DFT results

cubic CrMn3 in No. 221 / MS-PBEl / volume per atom: 10.6 Å3/atom
tetragonal BaCuPSe4 in No. 82 / PBEsol+D3(BJ) / volume per atom: 27.2 Å3/atom
MnCo2Pd5 in Cmmm / DFT-PBEsol / volume per atom: 13.5 Å3/atom
monoclinic ScVTa2O8 in No. 3, +1.5% (001) biaxial strain / DFT-r2SCAN / volume per atom: 11.5 Å3/atom
hexagonal ZrWN2 in No. 174 / DFT-r2SCAN / volume per atom: 11.8 Å3/atom
ideal β-cristobalite silicon(IV) oxide / non-SCC DFTB (tight binding) / volume per atom: 16.2 Å3/atom [experiment: volume = 15.04 Å³/atom (diffraction)]
HgSnZnSe3 in P3m1 / DFT-PBEsol / volume per atom: 22.3 Å3/atom
Zn2Cd2S2SeTe in Ama2 / DFT-PBEsol / volume per atom: 24.8 Å3/atom
trigonal Hf2ZrSn2Se10 in No. 164 / rev-vdW-DF2 / volume per atom: 25.6 Å3/atom
tetragonal stannic sulfide in No. 137 / rVV10 / volume per atom: 26.3 Å3/atom
trigonal Ni3CuAl2 in No. 156, +2.4% (11-20) biaxial strain / DFT-PBEsol / volume per atom: 12.1 Å3/atom
hexagonal Y3IrAl3SnGe in No. 174, -1.5% [11-20] uniaxial strain / MACE-MPA-0 (machine-learned potential) / volume per atom: 20.8 Å3/atom
monoclinic La4Rh4AlIn in No. 12 / DFT-PBEsol / volume per atom: 22.2 Å3/atom
monoclinic Sr6AsP2At3 in No. 12, 67% unlike-species pairs, C2/m ordering / DFT-PBEsol / volume per atom: 35.0 Å3/atom
monoclinic ZrTa6C7 in No. 12 / PET-MAD-S 1.6 (machine-learned potential) / volume per atom: 11.4 Å3/atom
monoclinic elemental bromine in No. 12 / HSE06+D3(BJ) / volume per atom: 33.8 Å3/atom [experiment: Br (Cmce): volume = 32.57 Å³/atom (123 K, diffraction)]
orthorhombic Au4SnGeSb2 in No. 74, 62% unlike-species pairs, Imma ordering / DFT-PBEsol / volume per atom: 21.6 Å3/atom
trigonal barium zinc oxide in No. 152 / DFT-HSE06 / volume per atom: 16.9 Å3/atom [experiment: volume = 16.84 Å³/atom (diffraction)]
Pt2Ni3Pb4 in P3m1, at 9 GPa / DFT-HSE06 / volume per atom: 17.6 Å3/atom
trigonal ScGaAl2O6 in No. 164 / DFT (LDA) / volume per atom: 9.7 Å3/atom
rhombohedral K2InBiI6 in No. 146 / PET-MAD-S 1.6 (machine-learned potential) / volume per atom: 46.8 Å3/atom
monoclinic TiZr2S5Se in No. 8 / rev-vdW-DF2 / volume per atom: 21.7 Å3/atom
monoclinic Tl2TeS4 in No. 12 / HSE06+D3 / volume per atom: 28.1 Å3/atom
U2Ta in P6/mmm / PET-OMat-S (machine-learned potential) / volume per atom: 19.5 Å3/atom